Relaxed structures from a DFT study of Pd on Zn's site in ZnSe (F-43m)

They can include metastable forms and reference structures, such as a clean host or a free molecule. Learned potentials proposed many of the starting structures, and made any amorphous part.

A periodic cell (PdSe64Zn63, charge +1, atomic moments summing to 2.3 μB), relaxed in r2SCAN:
128
Lattice="-11.333 0 11.333 0 11.333 11.333 -11.333 11.333 0" pbc="T T T"
Zn -2.845 2.848 0.026
Zn -5.664 5.666 0.013
Zn -8.476 8.482 0.021
Zn -5.676 2.845 2.84
Zn -0.025 2.851 2.847
Zn -8.494 5.666 2.839
Zn -2.84 5.678 2.84
Zn -5.661 8.499 2.839
Zn -8.486 11.318 2.847
Zn -2.861 0.028 2.859
Zn -11.314 8.482 2.857
Se -4.249 4.25 4.249
Se -7.083 7.085 4.25
Se -9.917 9.916 4.252
Se -12.751 12.748 4.255
Zn -5.667 0.017 5.666
Zn -8.494 2.845 5.657
Zn -2.84 2.845 5.675
Zn -11.321 5.666 5.67
Zn -5.667 5.671 5.666
Zn -0.014 5.666 5.664
Zn -14.161 8.502 5.676
Zn -8.495 8.498 5.672
Zn -2.84 8.499 5.66
Zn -11.332 11.334 5.679
Zn -5.666 11.326 5.667
Zn -8.501 14.163 5.672
Se -7.084 4.25 7.084
Se -9.918 7.087 7.086
Se -4.25 7.084 7.083
Se -12.748 9.916 7.086
Se -7.088 9.917 7.087
Se -15.578 12.746 7.087
Se -9.917 12.749 7.085
Se -12.747 15.579 7.088
Zn -8.474 0.028 8.472
Zn -11.308 2.848 8.488
Zn -5.658 2.845 8.492
Zn -14.163 5.672 8.503
Zn -8.494 5.678 8.492
Zn -2.84 5.665 8.493
Zn -16.99 8.502 8.506
Zn -11.331 8.506 8.504
Zn -5.673 8.498 8.493
Zn -0.021 8.482 8.475
Zn -14.161 11.337 8.505
Zn -8.504 11.335 8.503
Zn -2.846 11.318 8.488
Zn -11.334 14.165 8.504
Zn -5.671 14.163 8.502
Zn -8.503 16.993 8.503
Se -9.916 4.255 9.917
Se -12.751 7.084 9.915
Se -7.086 7.087 9.918
Se -15.58 9.916 9.918
Se -9.918 9.918 9.918
Se -4.253 9.915 9.916
Se -18.41 12.748 9.915
Se -12.748 12.749 9.918
Se -7.084 12.749 9.917
Se -15.578 15.579 9.919
Se -9.918 15.582 9.919
Se -12.751 18.415 9.915
Zn -8.486 2.851 11.306
Zn -11.334 5.683 11.333
Zn -5.669 5.666 11.319
Zn -14.162 8.506 11.335
Zn -8.505 8.507 11.33
Zn -2.858 8.482 11.311
Zn -16.988 11.334 11.334
Zn -11.333 11.336 11.333
Zn -5.679 11.334 11.332
Zn -14.162 14.165 11.332
Zn -8.505 14.165 11.334
Zn -11.333 16.995 11.333
Pd -11.327 22.625 11.338
Se -15.58 7.087 12.749
Se -12.748 9.918 12.749
Se -7.086 9.916 12.748
Se -15.581 12.748 12.749
Se -9.918 12.749 12.748
Se -12.747 15.582 12.748
Se -7.089 15.58 12.748
Se -12.749 4.254 12.751
Se -9.916 7.084 12.75
Se -18.414 9.917 12.75
Se -4.256 12.749 12.752
Se -21.244 12.758 12.754
Se -18.415 15.58 12.751
Se -15.588 18.407 12.753
Se -9.916 18.415 12.751
Se -12.783 21.224 12.781
Zn -8.504 5.673 14.162
Zn -11.336 8.506 14.161
Zn -5.676 8.503 14.161
Zn -14.163 11.334 14.162
Zn -8.505 11.337 14.161
Zn -16.994 14.163 14.165
Zn -11.333 14.165 14.162
Zn -14.163 16.993 14.164
Se -12.748 7.087 15.58
Se -15.579 9.917 15.579
Se -9.917 9.916 15.58
Se -18.416 12.747 15.583
Se -12.749 12.749 15.582
Se -7.087 12.746 15.579
Se -21.248 15.58 15.584
Se -15.583 15.581 15.584
Se -9.919 15.579 15.578
Se -18.416 18.413 15.583
Se -12.752 18.407 15.589
Se -15.591 21.24 15.592
Zn -8.505 8.503 16.99
Zn -11.334 11.334 16.987
Zn -14.165 14.163 16.995
Zn -17 17.001 17
Se -12.75 9.916 18.415
Se -15.581 12.747 18.418
Se -9.915 12.749 18.41
Se -18.415 15.581 18.416
Se -12.749 15.578 18.418
Se -21.245 18.407 18.411
Se -15.582 18.413 18.417
Se -18.407 21.24 18.408
Se -18.41 18.407 21.247
Se -21.216 21.223 21.218
Se -12.748 12.751 21.253
Se -15.582 15.578 21.251

A periodic cell (PdSe64Zn63, charge -2), relaxed in r2SCAN:
128
Lattice="-11.333 0 11.333 0 11.333 11.333 -11.333 11.333 0" pbc="T T T"
Zn -8.509 11.346 2.84
Zn -11.312 14.161 2.848
Se -4.251 4.248 4.248
Se -7.087 7.083 4.249
Se -9.928 9.895 4.244
Se -12.768 12.743 4.247
Zn -11.335 11.331 5.636
Zn -5.668 5.669 5.665
Zn -8.524 8.504 5.658
Zn -14.16 14.157 5.659
Se -7.082 4.248 7.082
Se -9.921 7.072 7.08
Se -4.251 7.084 7.083
Se -12.75 9.909 7.081
Se -7.087 9.905 7.08
Se -15.583 12.746 7.081
Se -9.922 12.744 7.08
Se -12.754 15.588 7.084
Zn -8.509 5.664 8.509
Zn -11.338 8.487 8.497
Zn -5.668 8.501 8.516
Zn -14.171 11.325 8.495
Zn -8.497 11.334 8.494
Zn -2.875 11.322 8.486
Zn -17.004 14.158 8.511
Zn -11.331 14.173 8.495
Zn -14.155 17.02 8.517
Zn -11.293 2.688 8.648
Se -9.897 4.261 9.923
Se -12.749 7.067 9.919
Se -7.08 7.071 9.923
Se -15.584 9.908 9.917
Se -9.916 9.908 9.918
Se -4.257 9.882 9.93
Se -18.407 12.74 9.901
Se -12.75 12.745 9.916
Se -7.083 12.742 9.922
Se -15.58 15.586 9.916
Se -9.919 15.586 9.918
Se -12.755 18.43 9.921
Pd -10.955 0.622 10.866
Zn -11.332 5.636 11.336
Zn -14.169 8.489 11.327
Zn -8.496 8.488 11.34
Zn -17.025 11.332 11.331
Zn -11.334 11.329 11.334
Zn -5.641 11.33 11.335
Zn -19.896 14.09 11.338
Zn -14.172 14.17 11.338
Zn -8.497 14.172 11.331
Zn -2.882 14.174 11.333
Zn -11.334 17.033 11.334
Zn -16.991 17 11.357
Zn -14.097 19.897 11.419
Se -18.43 9.91 12.747
Se -18.408 15.574 12.732
Se -12.655 21.342 12.658
Se -12.755 4.231 12.752
Se -15.589 7.08 12.751
Se -9.915 7.069 12.754
Se -12.75 9.908 12.753
Se -7.08 9.906 12.754
Se -15.586 12.742 12.75
Se -9.916 12.744 12.752
Se -4.259 12.736 12.781
Se -12.748 15.581 12.75
Se -7.09 15.589 12.757
Se -15.568 18.415 12.751
Se -9.925 18.431 12.756
Se -21.188 12.812 12.872
Zn -14.156 5.654 14.15
Zn -11.427 19.891 14.105
Zn -14.095 22.588 14.098
Zn -17.015 8.512 14.153
Zn -11.326 8.49 14.171
Zn -14.171 11.337 14.174
Zn -8.495 11.324 14.173
Zn -17.014 14.173 14.168
Zn -11.338 14.168 14.176
Zn -5.67 14.156 14.165
Zn -19.817 16.971 14.161
Zn -14.171 17.003 14.179
Zn -8.527 17.019 14.157
Zn -16.981 19.822 14.171
Se -12.755 7.078 15.584
Se -15.59 9.912 15.585
Se -9.914 9.905 15.588
Se -12.748 12.741 15.592
Se -7.082 12.742 15.589
Se -18.408 12.751 15.597
Se -21.248 15.607 15.609
Se -15.572 15.566 15.591
Se -9.918 15.584 15.587
Se -18.408 18.402 15.579
Se -12.743 18.408 15.584
Se -15.566 21.242 15.573
Zn -14.156 8.512 17.007
Zn -17.012 11.345 16.995
Zn -11.329 11.33 17.027
Zn -19.832 14.171 16.991
Zn -14.149 14.174 17.039
Zn -8.513 14.156 17.007
Zn -22.656 17.012 17.01
Zn -16.99 16.991 16.998
Zn -11.363 16.979 17.016
Zn -19.818 19.821 17.006
Zn -14.168 19.817 16.99
Zn -16.98 22.65 16.984
Se -12.749 9.907 18.427
Se -15.615 12.749 18.394
Se -9.891 12.729 18.411
Se -18.418 15.581 18.416
Se -21.245 18.412 18.41
Se -15.569 18.396 18.42
Se -18.385 21.238 18.395
Se -12.699 15.539 18.451
Zn -16.995 14.169 19.831
Zn -19.83 17.01 19.827
Zn -14.144 16.955 19.82
Zn -17 19.816 19.825
Zn -22.62 19.86 19.868
Zn -19.848 22.611 19.855
Se -12.964 12.822 21.17
Se -15.621 15.614 21.247
Se -18.419 18.415 21.246
Se -21.232 21.237 21.227
Zn -19.873 19.863 22.621
Zn -17.022 17.016 22.656

A periodic cell (PdSe27Zn26, charge +2), relaxed in HSE06:
54
Lattice="-8.4998 0 8.4998 0 8.4998 8.4998 -8.4998 8.4998 0" pbc="T T T"
Zn -5.677 5.708 0.035
Zn -2.813 5.562 2.798
Zn -8.47 5.709 2.826
Zn -2.879 0.109 2.86
Zn -8.504 11.31 2.87
Zn -5.535 8.351 2.967
Se -4.26 4.212 4.242
Se -7.078 7.037 4.305
Se -9.907 9.901 4.282
Zn -2.972 8.362 5.528
Zn -5.643 0.109 5.621
Zn -2.831 2.859 5.671
Zn -5.703 5.562 5.689
Zn -11.331 5.68 5.67
Zn -0.056 5.707 5.655
Zn -8.498 8.481 5.697
Zn -5.695 11.332 5.68
Se -7.127 4.143 7.109
Se -4.321 7.042 7.063
Se -9.912 7.052 7.089
Se -12.72 9.901 7.093
Se -7.1 9.918 7.082
Se -9.912 12.767 7.087
Zn -2.844 5.707 8.441
Pd -8.501 0.27 8.499
Zn -8.509 5.635 8.492
Zn -11.305 8.481 8.502
Zn -5.715 8.484 8.48
Zn -14.137 11.305 8.495
Zn -8.508 11.338 8.492
Zn -2.883 11.308 8.483
Se -9.87 15.717 9.85
Se -9.89 4.144 9.876
Se -12.696 7.037 9.922
Se -7.106 7.054 9.895
Se -9.919 9.918 9.9
Se -4.297 9.903 9.889
Se -12.738 12.767 9.914
Se -7.106 12.773 9.896
Se -15.446 9.742 10.061
Zn -5.689 5.681 11.311
Zn -8.521 8.485 11.285
Zn -11.322 11.332 11.303
Zn -5.692 11.361 11.308
Se -9.938 7.041 12.679
Se -7.111 9.904 12.702
Se -12.756 9.954 12.744
Se -9.935 12.771 12.717
Se -12.76 15.581 12.741
Se -15.583 12.769 12.765
Zn -8.519 11.312 14.112
Se -10.061 9.75 15.434
Se -12.78 12.77 15.568
Se -15.65 15.717 15.63

A periodic cell (PdSe27Zn26, charge +1, net moment 3 μB), relaxed in HSE06 with forces of up to 0.15 eV/Å left:
54
Lattice="-8.4998 0 8.4998 0 8.4998 8.4998 -8.4998 8.4998 0" pbc="T T T"
Zn -2.841 2.849 0.036
Zn -5.64 5.652 0.03
Zn -5.666 2.851 2.834
Zn -0.035 2.851 2.843
Zn -2.838 5.674 2.837
Zn -5.654 8.489 2.847
Zn -2.857 0.052 2.855
Zn -8.472 5.652 2.859
Se -4.248 4.253 4.251
Se -7.083 7.087 4.251
Se -9.911 9.914 4.26
Zn -5.644 0.051 5.642
Zn -0.03 5.653 5.64
Zn -8.466 2.848 5.659
Zn -2.834 2.849 5.665
Zn -11.32 5.675 5.679
Zn -5.663 5.674 5.661
Zn -8.496 8.505 5.677
Zn -2.843 8.489 5.657
Zn -5.671 11.326 5.673
Se -7.084 4.258 7.085
Se -9.913 7.086 7.086
Se -4.252 7.087 7.082
Se -12.739 9.914 7.087
Se -7.086 9.917 7.087
Se -9.912 12.751 7.086
Zn -5.656 2.852 8.462
Zn -8.501 5.682 8.5
Zn -2.86 5.653 8.467
Zn -11.322 8.504 8.503
Zn -5.676 8.505 8.495
Zn -8.5 11.333 8.5
Pd -8.494 16.95 8.505
Se -9.914 4.257 9.916
Se -12.748 7.088 9.918
Se -7.084 7.087 9.914
Se -15.592 9.914 9.905
Se -9.912 9.916 9.914
Se -4.26 9.916 9.914
Se -12.754 12.739 9.922
Se -7.086 12.751 9.914
Se -9.945 15.562 9.943
Zn -5.679 5.677 11.32
Zn -8.504 8.504 11.322
Zn -11.326 11.326 11.329
Se -9.918 7.087 12.749
Se -7.087 9.916 12.74
Se -15.577 12.739 12.746
Se -12.747 9.919 12.752
Se -9.919 12.738 12.758
Se -12.748 15.572 12.751
Se -9.898 9.906 15.604
Se -12.742 12.738 15.58
Se -15.553 15.562 15.556

A periodic cell (PdSe27Zn26, net moment 2 μB), relaxed in HSE06 with forces of up to 0.16 eV/Å left:
54
Lattice="-8.4998 0 8.4998 0 8.4998 8.4998 -8.4998 8.4998 0" pbc="T T T"
Zn -2.822 0.019 2.822
Zn -2.811 5.62 2.814
Zn -8.497 5.7 2.817
Zn -8.471 11.314 2.847
Zn -5.602 8.446 2.899
Se -4.248 4.232 4.252
Se -7.075 7.056 4.274
Se -9.908 9.907 4.259
Zn -2.895 8.454 5.604
Zn -5.679 0.019 5.676
Zn -5.684 5.621 5.689
Zn -11.337 5.675 5.664
Zn -8.493 8.496 5.675
Zn -11.325 11.337 5.675
Se -7.098 4.19 7.1
Se -9.911 7.069 7.088
Se -4.267 7.058 7.079
Se -12.742 9.908 7.09
Se -7.082 9.918 7.087
Se -9.913 12.76 7.087
Pd -8.5 0.206 8.501
Zn -8.499 5.647 8.499
Zn -14.185 5.702 8.502
Zn -2.812 5.703 8.498
Zn -11.327 8.496 8.505
Zn -5.67 8.498 8.495
Zn -14.157 11.311 8.53
Zn -8.499 11.348 8.501
Se -9.899 4.19 9.9
Se -12.726 7.055 9.925
Se -7.086 7.072 9.912
Se -9.914 9.918 9.915
Se -4.254 9.91 9.911
Se -12.736 12.769 9.91
Se -7.083 12.76 9.917
Se -9.873 15.636 9.882
Se -15.47 9.878 10.034
Zn -5.665 5.676 11.334
Zn -8.504 8.498 11.326
Zn -11.329 11.349 11.327
Zn -5.672 11.337 11.326
Se -9.922 7.059 12.73
Se -12.75 9.94 12.749
Se -7.088 9.91 12.743
Se -9.913 12.771 12.734
Se -12.75 15.603 12.75
Se -15.587 12.77 12.764
Zn -8.532 11.318 14.149
Zn -8.502 5.703 14.184
Zn -14.172 11.349 14.171
Se -10.031 9.893 15.463
Se -12.765 12.771 15.588
Se -15.621 15.636 15.624
Zn -11.346 11.316 16.965

A periodic cell (PdSe27Zn26, charge -1, net moment 1 μB), relaxed in HSE06 with forces of up to 0.11 eV/Å left:
54
Lattice="-8.4998 0 8.4998 0 8.4998 8.4998 -8.4998 8.4998 0" pbc="T T T"
Se -7.076 7.073 4.243
Se -9.908 9.908 4.229
Se -4.249 4.235 4.251
Zn -5.666 5.673 5.671
Zn -8.496 8.501 5.651
Zn -11.344 11.3 5.66
Zn -8.498 14.17 5.682
Se -7.078 4.246 7.082
Se -9.917 7.082 7.084
Se -4.234 7.074 7.08
Se -12.778 9.906 7.093
Se -7.074 9.912 7.078
Se -9.929 12.719 7.071
Pd -8.497 0.047 8.5
Zn -8.5 5.661 8.5
Zn -11.352 8.5 8.503
Zn -5.647 8.501 8.495
Zn -14.18 11.343 8.541
Zn -8.5 11.335 8.499
Zn -11.307 14.175 8.507
Zn -5.691 14.173 8.492
Se -9.919 4.245 9.92
Se -12.764 7.075 9.921
Se -7.08 7.083 9.916
Se -9.924 9.912 9.924
Se -4.221 9.906 9.909
Se -7.07 12.72 9.929
Se -12.739 12.768 9.912
Se -9.88 15.537 9.893
Se -15.527 9.972 9.984
Zn -11.334 5.674 11.328
Zn -14.175 8.534 11.329
Zn -8.504 8.501 11.348
Zn -16.964 11.348 11.327
Zn -5.657 11.3 11.338
Zn -11.344 11.351 11.343
Zn -14.155 14.177 11.342
Zn -8.502 14.17 11.316
Zn -11.281 16.963 11.284
Se -9.913 12.767 12.742
Se -9.922 7.074 12.758
Se -12.747 9.915 12.751
Se -7.09 9.907 12.772
Se -15.583 12.767 12.76
Se -12.748 15.612 12.75
Zn -11.323 8.535 14.173
Zn -8.535 11.346 14.174
Zn -14.154 11.35 14.157
Zn -11.344 14.176 14.156
Zn -14.219 16.961 14.214
Se -9.969 9.971 15.521
Se -12.757 12.766 15.588
Se -15.616 15.534 15.607
Zn -11.32 11.343 16.959

A periodic cell (PdSe27Zn26, charge -2), relaxed in HSE06:
54
Lattice="-8.4998 0 8.4998 0 8.4998 8.4998 -8.4998 8.4998 0" pbc="T T T"
Se -7.078 7.071 4.247
Se -9.917 9.915 4.248
Se -4.244 4.25 4.257
Zn -5.668 5.683 5.687
Zn -8.492 8.505 5.651
Zn -11.318 11.337 5.683
Se -7.07 4.235 7.088
Se -9.911 7.077 7.088
Se -4.227 7.075 7.097
Se -12.752 9.916 7.083
Se -7.075 9.918 7.088
Se -9.91 12.767 7.09
Pd -8.487 0.191 8.509
Zn -8.493 5.648 8.506
Zn -11.348 8.505 8.507
Zn -5.639 8.507 8.505
Zn -8.493 11.363 8.506
Zn -14.183 11.31 8.553
Zn -11.281 14.214 8.574
Se -9.911 4.235 9.929
Se -12.753 7.072 9.922
Se -7.075 7.079 9.925
Se -9.912 9.918 9.925
Se -4.23 9.914 9.932
Se -12.738 12.756 9.914
Se -7.074 12.766 9.926
Se -9.883 15.608 9.904
Se -15.519 9.954 9.982
Zn -11.314 5.682 11.331
Zn -14.175 8.541 11.326
Zn -16.947 11.309 11.318
Zn -5.669 11.334 11.328
Zn -8.557 14.211 11.299
Zn -11.285 16.946 11.3
Zn -8.495 8.507 11.361
Zn -11.341 11.355 11.356
Zn -14.148 14.159 11.351
Se -9.904 7.075 12.771
Se -12.74 9.911 12.759
Se -7.067 9.915 12.768
Se -15.585 12.756 12.76
Se -9.896 12.754 12.756
Se -12.743 15.596 12.757
Zn -11.305 8.548 14.194
Zn -8.538 11.309 14.199
Zn -14.143 11.354 14.157
Zn -16.927 14.213 14.216
Zn -11.34 14.156 14.158
Zn -14.201 16.946 14.213
Se -9.953 9.95 15.545
Se -12.745 12.754 15.602
Se -15.596 15.606 15.614
Zn -14.201 14.211 16.943
Zn -11.301 11.31 16.959

A periodic cell (PdSe27Zn26, charge +1, net moment 1 μB), relaxed in HSE06 with forces of up to 0.13 eV/Å left:
54
Lattice="-8.4998 0 8.4998 0 8.4998 8.4998 -8.4998 8.4998 0" pbc="T T T"
Zn -5.665 5.68 0.033
Zn -2.811 0.057 2.816
Zn -2.817 5.622 2.818
Zn -8.454 5.676 2.837
Zn -5.601 8.456 2.895
Se -4.245 4.223 4.249
Se -7.062 7.059 4.273
Se -9.89 9.905 4.256
Zn -2.885 8.467 5.601
Zn -5.681 0.053 5.676
Zn -5.669 5.624 5.681
Zn -11.322 5.689 5.67
Zn -0.034 5.679 5.659
Zn -8.482 8.491 5.678
Zn -11.331 11.327 5.665
Zn -5.668 11.339 5.671
Se -7.095 4.202 7.096
Se -9.903 7.076 7.09
Se -4.258 7.066 7.07
Se -12.743 9.902 7.102
Se -7.078 9.915 7.082
Se -9.91 12.737 7.08
Pd -8.496 0.127 8.497
Zn -8.496 5.656 8.497
Zn -2.821 5.686 8.46
Zn -11.318 8.489 8.51
Zn -5.672 8.493 8.484
Zn -14.156 11.332 8.513
Zn -8.495 11.329 8.498
Se -9.896 4.201 9.898
Se -12.726 7.059 9.928
Se -7.086 7.078 9.904
Se -9.912 9.913 9.913
Se -4.245 9.905 9.891
Se -7.076 12.736 9.916
Se -12.732 12.772 9.915
Se -9.838 15.604 9.864
Se -15.497 9.858 10.008
Zn -5.67 5.69 11.321
Zn -8.509 8.49 11.317
Zn -16.98 11.337 11.344
Zn -11.322 11.34 11.32
Zn -5.659 11.325 11.329
Se -9.926 7.062 12.726
Se -12.746 9.943 12.744
Se -7.1 9.906 12.741
Se -9.92 12.775 12.728
Se -12.744 15.607 12.745
Se -15.572 12.77 12.761
Zn -8.517 11.342 14.143
Se -9.996 9.877 15.482
Se -12.76 12.773 15.576
Se -15.643 15.603 15.641
Zn -11.337 11.335 16.971

A periodic cell (PdSe27Zn26, charge +2), relaxed in DD-RSH-CAM:
54
Lattice="-8.4998 0 8.4998 0 8.4998 8.4998 -8.4998 8.4998 0" pbc="T T T"
Zn -5.68 5.712 0.041
Zn -2.805 5.543 2.789
Zn -8.464 5.713 2.823
Zn -2.879 0.12 2.859
Zn -8.494 11.305 2.873
Zn -5.513 8.326 2.988
Se -4.26 4.213 4.242
Se -7.078 7.031 4.316
Se -9.904 9.904 4.286
Zn -2.992 8.338 5.508
Zn -5.643 0.12 5.621
Zn -2.83 2.86 5.672
Zn -5.711 5.544 5.697
Zn -11.331 5.681 5.67
Zn -0.062 5.71 5.658
Zn -8.498 8.48 5.7
Zn -5.699 11.336 5.684
Se -7.136 4.126 7.117
Se -4.332 7.037 7.062
Se -9.911 7.052 7.089
Se -12.717 9.903 7.096
Se -7.1 9.919 7.082
Se -9.911 12.769 7.089
Zn -2.841 5.71 8.435
Pd -8.5 0.316 8.5
Zn -8.509 5.633 8.492
Zn -11.302 8.48 8.502
Zn -5.718 8.483 8.481
Zn -14.135 11.3 8.506
Zn -8.508 11.335 8.492
Zn -2.884 11.303 8.473
Se -9.847 15.747 9.825
Se -9.881 4.126 9.867
Se -12.685 7.031 9.923
Se -7.107 7.054 9.895
Se -9.919 9.919 9.9
Se -4.301 9.906 9.886
Se -12.734 12.776 9.913
Se -7.108 12.775 9.894
Se -15.433 9.714 10.075
Zn -5.689 5.682 11.311
Zn -8.521 8.483 11.283
Zn -11.318 11.336 11.3
Zn -5.692 11.362 11.307
Se -9.939 7.036 12.667
Se -7.114 9.907 12.698
Se -12.756 9.967 12.744
Se -9.935 12.78 12.713
Se -12.76 15.585 12.741
Se -15.583 12.778 12.769
Zn -8.53 11.307 14.11
Se -10.072 9.722 15.422
Se -12.784 12.779 15.568
Se -15.675 15.747 15.654

A periodic cell (PdSe27Zn26, net moment 2 μB), relaxed in DD-RSH-CAM:
54
Lattice="-8.4998 0 8.4998 0 8.4998 8.4998 -8.4998 8.4998 0" pbc="T T T"
Zn -2.824 0.018 2.825
Zn -2.809 5.61 2.812
Zn -8.492 5.701 2.815
Zn -5.589 8.43 2.911
Zn -8.466 11.319 2.856
Se -4.248 4.231 4.252
Se -7.073 7.053 4.284
Se -9.907 9.91 4.26
Zn -2.908 8.438 5.59
Zn -5.676 0.018 5.674
Zn -5.686 5.61 5.692
Zn -11.335 5.677 5.665
Zn -8.494 8.496 5.675
Zn -11.327 11.333 5.673
Zn -5.674 11.348 5.673
Se -7.101 4.184 7.103
Se -9.909 7.071 7.091
Se -4.276 7.056 7.077
Se -12.742 9.91 7.092
Se -7.083 9.917 7.086
Se -9.913 12.754 7.085
Pd -8.501 0.23 8.5
Zn -8.499 5.644 8.5
Zn -14.187 5.702 8.507
Zn -2.81 5.702 8.494
Zn -11.326 8.496 8.505
Zn -5.672 8.498 8.496
Zn -14.147 11.317 8.535
Zn -8.498 11.343 8.501
Se -9.897 4.184 9.899
Se -12.718 7.053 9.925
Se -7.089 7.072 9.909
Se -9.914 9.918 9.915
Se -4.254 9.912 9.909
Se -12.73 12.777 9.914
Se -7.082 12.754 9.918
Se -9.874 15.639 9.881
Se -15.45 9.885 10.053
Zn -5.666 5.677 11.333
Zn -8.504 8.498 11.325
Zn -11.327 11.348 11.325
Zn -5.67 11.333 11.328
Se -9.922 7.056 12.721
Se -12.751 9.947 12.749
Se -7.09 9.912 12.742
Se -9.918 12.779 12.727
Se -12.75 15.597 12.749
Se -15.583 12.777 12.77
Zn -8.536 11.324 14.14
Zn -8.506 5.703 14.187
Se -10.052 9.9 15.443
Se -12.772 12.779 15.583
Se -15.62 15.64 15.624
Zn -11.355 11.322 16.961

A periodic cell (PdSe27Zn26, charge -1, net moment 1 μB), relaxed in DD-RSH-CAM:
54
Lattice="-8.4998 0 8.4998 0 8.4998 8.4998 -8.4998 8.4998 0" pbc="T T T"
Se -7.077 7.073 4.245
Se -9.911 9.908 4.229
Se -4.25 4.236 4.251
Zn -5.665 5.672 5.67
Zn -8.496 8.501 5.651
Zn -11.345 11.298 5.659
Zn -8.5 14.169 5.683
Se -7.077 4.248 7.082
Se -9.916 7.084 7.084
Se -4.236 7.074 7.081
Se -12.777 9.906 7.091
Se -7.074 9.912 7.078
Se -9.931 12.717 7.07
Pd -8.497 0.051 8.5
Zn -8.5 5.661 8.5
Zn -11.352 8.5 8.503
Zn -5.647 8.501 8.496
Zn -14.175 11.345 8.537
Zn -8.5 11.335 8.499
Zn -11.307 14.174 8.505
Zn -5.691 14.172 8.494
Se -9.92 4.248 9.921
Se -12.762 7.074 9.921
Se -7.08 7.084 9.916
Se -9.924 9.912 9.923
Se -4.221 9.906 9.911
Se -7.068 12.718 9.931
Se -12.739 12.769 9.912
Se -9.888 15.534 9.9
Se -15.52 9.981 9.99
Zn -11.335 5.672 11.329
Zn -14.173 8.528 11.33
Zn -8.503 8.501 11.348
Zn -16.969 11.35 11.331
Zn -5.656 11.299 11.339
Zn -11.342 11.35 11.342
Zn -14.154 14.178 11.343
Zn -8.501 14.169 11.316
Zn -11.283 16.96 11.286
Se -9.913 12.768 12.742
Se -9.922 7.073 12.756
Se -12.747 9.914 12.751
Se -7.087 9.907 12.772
Se -15.583 12.768 12.76
Se -12.748 15.613 12.75
Zn -11.324 8.528 14.172
Zn -14.156 11.349 14.158
Zn -8.531 11.348 14.17
Zn -11.345 14.177 14.156
Zn -14.216 16.958 14.212
Se -9.976 9.98 15.514
Se -12.757 12.767 15.589
Se -15.608 15.531 15.599
Zn -11.324 11.344 16.964

A periodic cell (PdSe27Zn26, charge -2), relaxed in DD-RSH-CAM with forces of up to 0.13 eV/Å left:
54
Lattice="-8.4998 0 8.4998 0 8.4998 8.4998 -8.4998 8.4998 0" pbc="T T T"
Se -7.077 7.07 4.248
Se -9.92 9.917 4.249
Se -4.244 4.251 4.257
Zn -8.492 8.505 5.65
Zn -5.667 5.681 5.686
Zn -11.319 11.337 5.681
Se -7.068 4.238 7.087
Se -9.911 7.078 7.088
Se -4.228 7.074 7.096
Se -12.752 9.918 7.08
Se -7.075 9.918 7.088
Se -9.912 12.766 7.089
Pd -8.486 0.195 8.51
Zn -8.493 5.647 8.506
Zn -11.349 8.505 8.506
Zn -5.638 8.507 8.505
Zn -8.493 11.364 8.506
Zn -14.185 11.306 8.551
Zn -11.278 14.217 8.57
Se -9.913 4.237 9.931
Se -12.752 7.071 9.923
Se -7.075 7.08 9.924
Se -9.912 9.918 9.924
Se -4.231 9.916 9.934
Se -12.737 12.757 9.908
Se -7.073 12.766 9.927
Se -9.877 15.613 9.898
Se -15.521 9.951 9.98
Zn -11.315 5.68 11.332
Zn -14.177 8.536 11.324
Zn -16.95 11.306 11.315
Zn -5.668 11.334 11.329
Zn -8.553 14.213 11.296
Zn -11.282 16.947 11.296
Zn -8.494 8.507 11.361
Zn -11.341 11.354 11.356
Zn -14.148 14.158 11.351
Se -9.905 7.074 12.77
Se -12.74 9.905 12.759
Se -7.065 9.917 12.767
Se -15.591 12.756 12.761
Se -9.89 12.754 12.755
Se -12.743 15.602 12.757
Zn -11.302 8.543 14.197
Zn -8.535 11.305 14.201
Zn -14.143 11.354 14.157
Zn -16.93 14.215 14.22
Zn -11.341 14.155 14.158
Zn -14.204 16.947 14.217
Se -9.951 9.947 15.548
Se -12.746 12.755 15.608
Se -15.602 15.611 15.619
Zn -14.204 14.213 16.946
Zn -11.298 11.306 16.963

A periodic cell (PdSe27Zn26, charge +1, net moment 1 μB), relaxed in DD-RSH-CAM:
54
Lattice="-8.4998 0 8.4998 0 8.4998 8.4998 -8.4998 8.4998 0" pbc="T T T"
Zn -5.669 5.683 0.027
Zn -2.809 0.048 2.815
Zn -2.815 5.62 2.816
Zn -8.461 5.681 2.831
Zn -5.594 8.447 2.901
Se -4.245 4.222 4.249
Se -7.065 7.056 4.276
Se -9.891 9.905 4.255
Zn -2.893 8.458 5.594
Zn -5.681 0.045 5.678
Zn -5.671 5.622 5.683
Zn -11.325 5.689 5.668
Zn -0.026 5.684 5.667
Zn -8.483 8.492 5.677
Zn -11.329 11.325 5.667
Se -7.096 4.198 7.097
Se -9.903 7.076 7.089
Se -4.261 7.062 7.073
Se -12.744 9.902 7.1
Se -7.077 9.916 7.082
Se -9.911 12.738 7.08
Pd -8.497 0.155 8.496
Zn -8.496 5.655 8.497
Zn -2.816 5.689 8.468
Zn -11.319 8.49 8.509
Zn -5.671 8.494 8.486
Zn -14.155 11.329 8.519
Zn -8.495 11.33 8.498
Se -9.894 4.197 9.897
Se -12.724 7.056 9.925
Se -7.086 7.077 9.904
Se -9.912 9.914 9.913
Se -4.243 9.904 9.893
Se -7.076 12.736 9.916
Se -12.733 12.773 9.913
Se -9.843 15.612 9.864
Se -15.482 9.857 10.017
Zn -5.667 5.689 11.323
Zn -8.508 8.491 11.318
Zn -16.972 11.332 11.343
Zn -11.322 11.345 11.319
Zn -5.66 11.323 11.328
Se -9.923 7.058 12.724
Se -12.746 9.948 12.744
Se -7.098 9.905 12.742
Se -9.918 12.775 12.729
Se -12.744 15.606 12.745
Se -15.575 12.771 12.76
Zn -8.522 11.338 14.144
Zn -14.169 11.344 14.171
Se -10.014 9.88 15.468
Se -12.759 12.774 15.577
Se -15.638 15.612 15.642
Zn -11.338 11.334 16.968
